Computed values

With r2SCAN, we obtain for Ag1 Ru2 (space group No. 187) a softest optical mode frequency at q = 0 (negative if unstable) of 44.24 cm^-1.
Calculations on As4 Ba1 Mg2 Sr3 (space group No. 8) (+0.75% uniaxial strain along [001]) with PBEsol yield a softest optical mode frequency at q = 0 (negative if unstable) of 66.82 cm^-1.
With rVV10, we obtain for Mn5 Sb1 Te2 (space group No. 139) a softest optical mode frequency at q = 0 (negative if unstable) of 70.07 cm^-1.
Calculations on Ca2 Si1 Te4 (space group No. 121) with LDA yield a softest optical mode frequency at q = 0 (negative if unstable) of 29.76 cm^-1.
Calculations on Ag3 Pt1 (space group No. 221) (+2% uniaxial strain along [001], other dimensions held) with vdW-DF2 yield a softest optical mode frequency at q = 0 (negative if unstable) of 79.19 cm^-1.
With HSE06, we obtain for As1 O2 Y2 (space group No. 139) a softest optical mode frequency at q = 0 (negative if unstable) of 65.85 cm^-1.
With MACE-MPA-0 (machine-learned potential), we obtain for Ag1 Lu2 Pd1 (space group No. 123) (+1% uniaxial strain along [110]) a softest optical mode frequency at q = 0 (negative if unstable) of 53.85 cm^-1.
With PET-OMat-S (machine-learned potential), we obtain for Ga3 In1 P1 Sb3 (space group No. 156) a softest optical mode frequency at q = 0 (negative if unstable) of 26.16 cm^-1.
With r2SCAN, we obtain for Cl6 Li2 Rb1 Y1 (space group No. 148) (at 4 GPa) a softest optical mode frequency at q = 0 (negative if unstable) of 53.99 cm^-1, a mean high-frequency relative permittivity of 2.659, a long-wavelength index of refraction (isotropic average) of 1.631 and a double refraction (ne − no) of -0.078.
Experiment gives unstrained SrCl2 (Fm-3m) a thermal conductivity of 2.11 W/(m K) (ceramic, 300 K, hot-pressed, impure, corrected for 3 vol% TiO2 opacifier) and a thermal conductivity of 2.3 W/(m K) (300 K). Calculations on fluorite-type SrCl2 (space group Fm-3m) (-1.2% biaxial strain in the (111) plane) with r2SCAN yield a softest optical mode frequency at q = 0 (negative if unstable) of 135.7 cm^-1, an average κL at 300 K of 2.995 W/mK, a lattice contribution to the thermal conductivity normal to the c axis at 300 K of 3.031 W/mK, a c-axis lattice thermal conductivity at 300 K of 2.925 W/mK and a lattice thermal conductivity (κxx + κyy + κzz)/3 at 300 K with one isotope per element of 3.018 W/mK.
With PET-MAD-S 1.6 (machine-learned potential), we obtain for Rb2PdF2I2 (space group Pmm2) a softest optical mode frequency at q = 0 (negative if unstable) of 31.93 cm^-1.
Calculations on Mo2 Nb3 Pd1 (space group No. 123) with PET-MAD-S 1.6 (machine-learned potential) yield a softest optical mode frequency at q = 0 (negative if unstable) of 82.00 cm^-1.
With PET-OMAD-S (machine-learned potential), we obtain for Ag1 P1 S1 (space group No. 62) (+2.4% biaxial strain in the (001) plane) a softest optical mode frequency at q = 0 (negative if unstable) of 22.44 cm^-1.
Calculations on Ca4 Cd1 (space group No. 87) with LDA yield a softest optical mode frequency at q = 0 (negative if unstable) of 88.61 cm^-1.
With PET-OMAD-S (machine-learned potential), we obtain for Sc2Ni2Ge (space group Immm) (+1% biaxial strain in the (010) plane) a softest optical mode frequency at q = 0 (negative if unstable) of 99.68 cm^-1.
Calculations on As1 K2 Mg2 P1 (space group No. 99) with PBEsol yield a softest optical mode frequency at q = 0 (negative if unstable) of 99.88 cm^-1, a mean high-frequency relative permittivity of 6.508 and a long-wavelength index of refraction (isotropic average) of 2.551.
Calculations on In2Al5Sb7 (space group R3m) (on the lattice of In2Ga5Sb7) with r2SCAN yield a softest optical mode frequency at q = 0 (negative if unstable) of 25.97 cm^-1.
With r2SCAN, we obtain for InAl2NP2 (space group Imm2) a softest optical mode frequency at q = 0 (negative if unstable) of 125.9 cm^-1, an average κL at 300 K of 29.73 W/mK and a lattice thermal conductivity (κxx + κyy + κzz)/3 at 300 K with one isotope per element of 29.80 W/mK.
Calculations on Ba2N (space group P4/nmm) (on the lattice of Ba2O) with PET-MAD-S 1.6 (machine-learned potential) yield a softest optical mode frequency at q = 0 (negative if unstable) of 41.53 cm^-1.
With optB88-vdW, we obtain for 4H-SnS2 (space group No. 186) (+0.75% shear strain between [1-100] and [11-20]) a softest optical mode frequency at q = 0 (negative if unstable) of 31.11 cm^-1.
Calculations on Zn3S2Se (space group Cmc21) with r2SCAN yield a softest optical mode frequency at q = 0 (negative if unstable) of 64.76 cm^-1.
Calculations on Cu1 Si1 (space group No. 71) (at 2.5 GPa) with PBEsol yield a softest optical mode frequency at q = 0 (negative if unstable) of 95.71 cm^-1.
With r2SCAN, we obtain for Ba2 S4 Si1 (space group No. 11) (on the lattice of Sr2SiS4) a softest optical mode frequency at q = 0 (negative if unstable) of 64.95 cm^-1.
Calculations on C40 TaGe2 (space group P6422) with r2SCAN yield a softest optical mode frequency at q = 0 (negative if unstable) of 78.38 cm^-1.